Simulation summary

trigonal HNSr$_2$ in P$\bar{3}$m1, no. 164 | DFT-PBEsol | relative permittivity ε$_r$ (electronic contribution, averaged over directions) 6.207 | long-wavelength index of refraction (isotropic average) 2.491
hexagonal GeHf$_2$N in P6$_3$/mmc, no. 194 | BEEF-vdW | N(E) within ~0.2 eV of E$_F$ 0.354 states/eV per atom
CsCeCuS3 in Cmcm | DFT-PBEsol | a-axis lattice constant 3.999 Å | unit cell dimension b 15.06 Å | c 10.31 Å [expt.: a = 4.024, b = 15.154, c = 10.353 Å (single crystal, 173 K, single-crystal X-ray diffraction, on the paper's own axes)]
monoclinic CrF$_4$Ga in C2/c, no. 15, zinc incorporated on the gallium sublattice, 1 in 6 | DFT-r2SCAN (remark: doubtful) | substitution energy E$_{sub}$ 0.8 eV
rhombohedral CrMn$_3$S$_6$ in R$\bar{3}$, no. 148, neutral manganese monovacancy (site 2 of 2), 30-atom cell | DFT-HSE06 | N(E) within ~0.4 eV of E$_F$ 0.241 states/eV per atom | electron spin polarization in an energy window around E$_F$ 89.36 % | total spin moment m$_s$ of the cell 20 Bohr magnetons | maximum spin magnetic moment on a single atom 3.823 Bohr magnetons
orthorhombic AuLaSSrTe$_2$ in Cmcm, no. 63, (010)-oriented surface, 14.4 Å film | DFT-r2SCAN | E$_{vac}$ − E$_{CBM}$ 2.8 eV
cubic InPtZr$_6$ in Pm$\bar{3}$, no. 200, neutral indium monovacancy, 32-atom cell | DFT-HSE06 | N(E) within ~0.4 eV of E$_F$ 0.791 states/eV per atom
tetragonal IrMg$_2$Si$_2$ in P4/mbm, no. 127, (100)-oriented surface, 15.5 Å film | r²SCAN+SOC | N(E) within ~0.2 eV of E$_F$ 0.359 states/eV per atom
tetragonal Ga$_3$InIr$_4$La$_2$ in P$\bar{4}$m2, no. 115 | DFT-r2SCAN | N(E) within ~0.4 eV of E$_F$ 0.449 states/eV per atom
AlPSZn, (11$\bar{2}$0)-cut slab, about 13 Å thick (on the ordered crystal's own axes), with As for the outermost P | DFT-r2SCAN | IP 6.0 eV
2H-MoSe2 in P63/mmc, Ru substituting for Mo, 1 in 8 | r²SCAN+D3(BJ)-ATM | total spin moment m$_s$ of the cell 1.972 Bohr magnetons | maximum spin magnetic moment on a single atom 0.688 Bohr magnetons
orthorhombic As$_2$Ba$_2$Mg in Cmc2$_1$, no. 36, cesium incorporated on the barium sublattice (7-fold site), 1 in 12 | r²SCAN+rVV10 | calculated maximum gap around the Fermi energy 1.252 eV | calculated energy gap between occupied and unoccupied states 0.000 eV
trigonal AlGa$_2$NP$_2$ in P3m1, no. 156 | SCAN (remark: doubtful: it includes the strain energy of another functional's geometry) | heat of formation -0.4 eV atom⁻¹
β-Mg$_2$Si, selenium incorporated on the silicon sublattice, 1 in 16 | DFT-PBEsol (remark: doubtful) | substitution energy E$_{sub}$ -1.2 eV
InNSr, (100)-cut slab, about 10 Å thick (on the ordered crystal's own axes), with Ag for the outermost In | DFT-HSE06 (remark: doubtful: the run may have ended in a false, metastable or unconverged electronic or spin state) | calculated bandgap 0.0 eV
trigonal AsGa$_2$InN$_2$ in P3m1, no. 156, neutral gallium monovacancy (next to 4 As), 48-atom cell, from the pure elements | DFT-r2SCAN (remark: doubtful) | E$_{form}$ 0.3 eV